Crystal	Symmetry	System	Method	Remark	Result	lab value
BaNb2O6	C2/m	-2.4% uniaxial strain along [001]	optB88-vdW	-	average volume per atom 15.6 Å^3/atom	unstrained BaNb2O6 (P21/c): volume 13.86 Å³/atom (diffraction)
Al3Ga2InSb6	Pmm2	-	MS-PBEl	-	calculated lowest direct bandgap 0.506 eV	-
ZnN2F2	C2/m	at 1 GPa	rVV10	doubtful	c-axis length 7.605 Å; volume strain εV -3.914 %	-
RuHf3	Immm	-	r²SCAN	without LO-TO splitting	highest phonon wavenumber at q = 0 (without LO–TO splitting) 191 1/cm	-
AgSrI2Br	C2	-	r²SCAN	-	heat of formation -1.50 eV atom⁻¹	-
TlPtTa	F-43m	-	DD-r2SCANH	-	calculated lowest direct bandgap 1.416 eV	-
Ba2Sn3O8	C2/m	+1.5% biaxial strain in the (001) plane, other dimensions held	rigid-ion Morse (force field)	-	strain energy per atom 4.243 meV/atom; average in-plane stress (tensile positive) 2.674 GPa	-
Ca3Al4Cd2	P-62m	-	r2SCAN+rVV10	doubtful	electronic DOS in a window of about ±0.2 eV centered on the Fermi energy 0.391 states/eV per atom	-
MnW3B8	Fmmm	-	MACE-MPA-0 (machine-learned potential)	not the ground state	modulus of rigidity (Hill average) 150.6 GPa; Young's modulus (Voigt–Reuss–Hill average) 367.7 GPa; maximum zone-centre vibrational frequency of the computational cell 905.9 1/cm; Poisson's ratio (Voigt–Reuss–Hill average) 0.221; longitudinal wave speed cL in a polycrystal 6.107 km/s; speed of sound (shear waves, polycrystal) 3.656 km/s	-
CoNiAgCu	Pmm2	-	optB88-vdW	-	electronic DOS in a window of about ±0.2 eV centered on the Fermi energy 1.073 states/eV per atom; average vF 2.534 10⁵ m/s; spin polarisation in the vicinity of the Fermi level -63.25 %; largest atomic spin magnetic moment 1.656 Bohr magnetons	-
Co2TaAs2	P-3m1	-	MS0	-	electronic DOS in a window of about ±0.2 eV centered on the Fermi energy 0.508 states/eV per atom	-
Ga3InP3Sb	P3m1	constrained to the InGa3As3Sb lattice	PET-MAD-S 1.6 (machine-learned potential)	-	lowest zone-centre optic mode frequency (negative when imaginary) 50.86 1/cm	-
SnZn2SiSb2P2	P1	-	PET-MAD-S 1.6 (machine-learned potential)	-	speed of sound (shear waves, polycrystal) 2.680 km/s; Debye temperature from elastic constants 304.5 K	-
chromium monogermanide	P2_13	+1% equibiaxial strain in (001)	r²SCAN	-	lowest zone-centre optic mode frequency (negative when imaginary) 116.5 1/cm	-
Sn3ZrSSe7	P3m1	-	LDA	-	heat of formation -0.61 eV atom⁻¹	-
LaLu3S4F4	Imm2	-	r²SCAN	-	ρ 7.100 g/cm^3; mean NN distance 2.445 Å; lattice constant a 3.936 Å; cell parameter along the b axis 15.16 Å; c-axis length 6.807 Å; mean separation ⟨d⟩ between lanthanum and its 3 closest neighbors 2.364 Å	-
IrPtAg2Cu6	Pm	-	PET-OMat-S (machine-learned potential)	-	speed of sound (shear waves, polycrystal) 2.114 km/s; Debye temperature from elastic constants 294.4 K	-
AlIn2PSb2	Cm	-	LDA	-	bulk modulus 57 GPa	-
SnAs2Se2Te2	R3m	-	rVV10	-	heat of formation -0.09 eV atom⁻¹	-
In3AuZr4	P4/mmm	-	r²SCAN	-	phonon-limited basal-plane resistivity at room temperature 19.37 μΩ cm; 300 K lattice-scattering resistivity along c 64.17 μΩ cm; conduction-electron mean free path at room temperature 7.251 nm	-
AlInN2	P3m1	uniaxial strain ε = +0.5% along [0001]	HSE06@PBE	-	calculated lowest direct bandgap 2.008 eV	Al0.5In0.5N (alloy, wurtzite, P63mc): optical gap 2.56 eV (film, sputtered on sapphire, degenerate n-type 10^20-10^21 cm-3, Burstein-Moss shifted)
InAlZr2	Pmmm	-	PBEsol	-	Poisson's ratio (Voigt–Reuss–Hill average) 0.289; longitudinal wave speed cL in a polycrystal 5.149 km/s; speed of sound (shear waves, polycrystal) 2.805 km/s; Debye temperature from elastic constants 342.9 K	-
B7NP6	I-4m2	-	HSE06	-	calculated electronic band gap 1.26 eV	-
PtSeTe	P-3m1	-	PBEsol	-	electronic DOS in a window of about ±0.2 eV centered on the Fermi energy 0.426 states/eV per atom	-